Simulation summary

At the PBEsol level, NbNi2 (Immm) (remark: without LO-TO splitting) shows a highest Γ-point phonon frequency of 243 cm⁻¹.
According to r²SCAN+D3(BJ), monoclinic Ti2IClBr4 (Pm, monoclinic) (remark: without LO-TO splitting) has a highest Γ-point phonon frequency of 358 cm⁻¹.
According to PET-OMat-S (machine-learned potential), orthorhombic intermetallic Zr2MnCo6Sn3 (Immm, orthorhombic) (remark: without LO-TO splitting) has a highest Γ-point phonon frequency of 236 cm⁻¹.
At the r²SCAN level, orthorhombic WV3C4 (tungsten vanadium carbide) (Amm2, orthorhombic) (remark: without LO-TO splitting) shows a highest Γ-point phonon frequency of 716 cm⁻¹.
At the HSE06 level, cubic intermetallic MgScPtZn (F-43m, cubic) (remark: without LO-TO splitting) shows a highest Γ-point phonon frequency of 271 cm⁻¹.
According to PBEsol, tetragonal intermetallic TaNi2Cu (I4/mmm, tetragonal) (remark: without LO-TO splitting) has a highest Γ-point phonon frequency of 238 cm⁻¹.
At the SevenNet-l3i5+D3(BJ) (machine-learned potential) level, tetragonal MgAg2SnSe4 (magnesium silver tin selenide) (I-42m, tetragonal) (+1% biaxial strain in (100), no Poisson relaxation) (remark: without LO-TO splitting) shows a highest Γ-point phonon frequency of 270 cm⁻¹.
At the PET-OMAD-S (machine-learned potential) level, trigonal intermetallic Ba2Au (P-3m1, trigonal) (remark: without LO-TO splitting) shows a highest Γ-point phonon frequency of 118 cm⁻¹.
According to r²SCAN, orthorhombic AgTlTe (silver thallium telluride) (Pnma, orthorhombic) (remark: without LO-TO splitting) has a highest Γ-point phonon frequency of 127 cm⁻¹.
At the PBEsol level, CsTlCu2Br3Cl (P1) (+2.4% biaxial strain in the (001) plane) (remark: without LO-TO splitting) shows a highest Γ-point phonon frequency of 365 cm⁻¹.
In experiments on LaCuO2 (R-3m), the highest zone-centre phonon is 652 cm⁻¹ (3-layer polytype, powder, Raman). According to HSE06, delafossite LaCuO2 (remark: without LO-TO splitting) has a highest Γ-point phonon frequency of 643 cm⁻¹.
According to PET-OMat-S (machine-learned potential), orthorhombic CdPtSn2O6 (cadmium platinum tin oxide) (Cmmm, orthorhombic) (remark: without LO-TO splitting) has a highest Γ-point phonon frequency of 676 cm⁻¹.
According to r²SCAN, rhombohedral Mo2WB6 (molybdenum tungsten boride) (R-3m, rhombohedral) (remark: without LO-TO splitting) has a highest Γ-point phonon frequency of 899 cm⁻¹.
At the PBEsol level, orthorhombic intermetallic CuNi3Al4 (Cmmm, orthorhombic) (remark: without LO-TO splitting) shows a highest Γ-point phonon frequency of 371 cm⁻¹.
According to r²SCAN+D4, tetragonal CuInSiS4 (I-4, tetragonal) ((001) plane strained biaxially by +1%) (remark: without LO-TO splitting) has a highest Γ-point phonon frequency of 527 cm⁻¹.
At the PBEsol level, tetragonal ZrWCoSi2 (zirconium tungsten cobalt silicide) (I-4m2, tetragonal) (+3% biaxial strain in (110), no Poisson relaxation) (remark: without LO-TO splitting) shows a highest Γ-point phonon frequency of 447 cm⁻¹.
According to PBEsol, tetragonal Cs3Ag2Br (cesium silver bromide) (P4/mmm, tetragonal) (remark: without LO-TO splitting) has a highest Γ-point phonon frequency of 82 cm⁻¹.
According to MACE-MPA-0 (machine-learned potential), HfSn2 (Cmcm) (-2.25% biaxial strain in the (001) plane, other dimensions held) (remark: without LO-TO splitting) has a highest Γ-point phonon frequency of 195 cm⁻¹.
According to EAM (force field), Ti3CuAl2 (P3m1) (remark: without LO-TO splitting) has a highest Γ-point phonon frequency of 279 cm⁻¹.
According to PBEsol, rhombohedral Al2AsSb (R3m, rhombohedral) (remark: without LO-TO splitting) has a highest Γ-point phonon frequency of 356 cm⁻¹.
According to LDA, tetragonal CaZn2GaSi (calcium zinc gallium silicide) (I4mm, tetragonal) (remark: without LO-TO splitting) has a highest Γ-point phonon frequency of 387 cm⁻¹.
At the r²SCAN level, Mg3Zn3S2Se4 (Cm) (+2% uniaxial strain along [010]) (remark: without LO-TO splitting) shows a highest Γ-point phonon frequency of 343 cm⁻¹.
At the PBEsol level, tetragonal intermetallic WNi4 (I4/m, tetragonal) ([100] axis strained by +2%, remaining dimensions unchanged) (remark: without LO-TO splitting) shows a highest Γ-point phonon frequency of 262 cm⁻¹.
At the MACE-MPA-0 (machine-learned potential) level, tetragonal Ca4Zr3O10 (calcium zirconium oxide) (I4/mmm, tetragonal) (remark: without LO-TO splitting) shows a highest Γ-point phonon frequency of 793 cm⁻¹.
According to PBEsol, monoclinic Cd7S2Se2Te3 (C2/m, monoclinic) (remark: without LO-TO splitting) has a highest Γ-point phonon frequency of 211 cm⁻¹.
According to PBEsol, orthorhombic Mg7CdO8 (magnesium cadmium oxide) (Cmmm, orthorhombic) (remark: without LO-TO splitting) has a highest Γ-point phonon frequency of 613 cm⁻¹.
At the rev-vdW-DF2 level, trigonal TePBr (P3m1, trigonal) (remark: without LO-TO splitting) shows a highest Γ-point phonon frequency of 325 cm⁻¹.
At the rev-vdW-DF2 level, hexagonal CdSnSSe (P-6m2, hexagonal) (remark: without LO-TO splitting) shows a highest Γ-point phonon frequency of 217 cm⁻¹.
According to PET-OMat-S (machine-learned potential), monoclinic Y4SiSeS2 (P2/m, monoclinic) (remark: without LO-TO splitting) has a highest Γ-point phonon frequency of 323 cm⁻¹.
Measurements on unstrained HfSiO4 (I41/amd) find a highest zone-centre phonon of 1018 cm⁻¹ (Raman spectroscopy). At the PBEsol level, zircon-type HfSiO4 (+3% [110]/[001] shear strain) (remark: without LO-TO splitting) shows a highest Γ-point phonon frequency of 1018 cm⁻¹.
According to PBEsol, tetragonal GaAl2As2Bi (I-4m2, tetragonal) (remark: without LO-TO splitting) has a highest Γ-point phonon frequency of 353 cm⁻¹.
According to LDA, MoNiAl2 (Fm-3m) (remark: without LO-TO splitting) has a highest Γ-point phonon frequency of 338 cm⁻¹.